{"formula": "1T-palladium diselenide", "case": "+1% uniaxial strain along [0001]", "xc": "MACE-MPA-0 (machine-learned potential)", "energy relative to the unstrained cell [meV/atom]": 0.206, "uniaxial stress, positive in tension [GPa]": 0.310}
{"formula": "BaPdCuGa", "sg": "R3m", "xc": "DFT (PBEsol)", "remark": "without LO-TO splitting", "highest zone-center phonon [cm-1]": 209}
{"formula": "RbKMgH4", "sg": "I4mm", "case": "at 20 GPa", "xc": "DFT (r2SCAN)", "lattice constant a [Å]": 3.583, "lattice constant c [Å]": 12.14, "density [g/cm³]": 3.257, "mean distance to the nearest neighbour [Å]": 1.973, "shortest distance from Rb to its first shell of neighbours [Å]": 2.377, "longest distance from Rb to its first shell of neighbours [Å]": 2.621}
{"formula": "Cs2SbOF5", "sg": "I4mm", "xc": "hybrid DFT (HSE06)", "calculated smallest direct gap [eV]": 5.056}
{"formula": "B4NP2As", "sg": "Pm", "xc": "hybrid DFT (HSE06)", "formation energy [eV/atom]": -0.2}
{"formula": "HfAuAl", "sg": "F-43m", "xc": "hybrid DFT (HSE06)", "calculated smallest direct gap [eV]": 1.059}
{"formula": "AgInGa4S4Se4", "sg": "P-42m", "xc": "WC", "calculated band gap [eV]": 0.3}
{"formula": "NbNiGe", "sg": "P63mc", "xc": "DFT (r2SCAN)", "density of states within about 0.2 eV of the Fermi level [states/eV per atom]": 0.537, "Drude plasma energy (mean over directions) [eV]": 2.725, "Drude plasma energy (in the basal plane) [eV]": 1.369, "Drude plasma energy (along c) [eV]": 4.305, "resistivity times mean free path, ρλ (mean over directions) [10⁻¹⁶ Ω m²]": 21.99, "resistivity times mean free path, ρλ (in the basal plane) [10⁻¹⁶ Ω m²]": 79.55}
{"formula": "TiAg3Te4", "sg": "P-43m", "xc": "DFT (r2SCAN)", "volume [Å³/atom]": 34}
{"formula": "TiNiCu", "sg": "I4mm", "xc": "EAM (force field)", "remark": "doubtful: it relaxed to a cell whose proportions differ from the given one's by over 8%", "volume [Å³/atom]": 14}
{"formula": "YVO4", "sg": "I41/amd", "xc": "DFT (r2SCAN)", "shear modulus (Hill average) [GPa]": 53.34, "Young's modulus (Hill average) [GPa]": 142.1, "elastic constant C11 [GPa]": 254.9, "elastic constant C12 [GPa]": 50.88, "elastic constant C13 [GPa]": 88.97, "elastic constant C33 [GPa]": 319.2, "experiment": "Young's modulus = 133 GPa, C11 = 244.5 GPa (zircon, 300 K, ultrasonic), C12 = 48.9 GPa, C13 = 81.2 GPa, C33 = 313.7 GPa (zircon, 300 K, ultrasonic)"}
{"formula": "ScTeSe", "sg": "Cm", "xc": "rev-vdW-DF2", "remark": "doubtful: it includes the strain energy of another functional's geometry", "energy of mixing from ScSe2 and ScTe2 in the C2/m structure [meV/atom]": 29.03}
{"formula": "HfZr2Ti3Nb3Pd3", "sg": "Cmm2", "xc": "optPBE-vdW", "calculated band gap [eV]": 0.0}
{"formula": "Sc3Se2S", "sg": "Immm", "xc": "MS0", "volume [Å³/atom]": 20}
{"formula": "Ge2In2STe4", "sg": "P-3m1", "xc": "DFT (LDA)", "remark": "doubtful: the cell is unstable against strain in DFT", "bulk modulus [GPa]": 38}
{"formula": "LiSrP", "sg": "P-6m2", "case": "+1.2% biaxial strain in the (11-20) plane", "xc": "hybrid DFT (HSE06)", "calculated band gap [eV]": 1.4}
{"formula": "LaPdSb", "sg": "F-43m", "xc": "DFT (PBEsol)", "remark": "without LO-TO splitting", "highest zone-center phonon [cm-1]": 148}
{"formula": "KNaTiF6", "sg": "P312", "case": "+1% biaxial strain in the (10-10) plane", "xc": "DFT (PBEsol)", "remark": "without LO-TO splitting", "highest zone-center phonon [cm-1]": 581}
{"formula": "VTa2", "sg": "P-3m1", "xc": "LAK", "volume [Å³/atom]": 17}
{"formula": "ScRhTe", "sg": "F-43m", "case": "+2.25% biaxial strain in the (001) plane", "xc": "hybrid DFT (HSE06)", "lowest optical phonon at the zone centre (negative if imaginary) [cm⁻¹]": 161.1}
{"formula": "YAgO", "sg": "P4/nmm", "xc": "DFT (r2SCAN)", "remark": "without LO-TO splitting", "highest zone-center phonon [cm-1]": 546}
{"formula": "Mg2CoSn", "sg": "P63/mmc", "case": "+2% uniaxial strain along [11-20], other dimensions held", "xc": "DFT (r2SCAN)", "density of states within about 0.2 eV of the Fermi level [states/eV per atom]": 0.585, "energy relative to the unstrained cell [meV/atom]": 3.918, "uniaxial stress, positive in tension [GPa]": 3.169}
{"formula": "HfV2C2", "sg": "R-3m", "xc": "PET-MAD-S 1.6 (machine-learned potential)", "remark": "without LO-TO splitting", "highest zone-center phonon [cm-1]": 622}
{"formula": "Ti2V3C4", "sg": "C2/m", "case": "at 12 GPa", "xc": "PET-OMAD-S (machine-learned potential)", "lowest optical phonon at the zone centre (negative if imaginary) [cm⁻¹]": 197.8}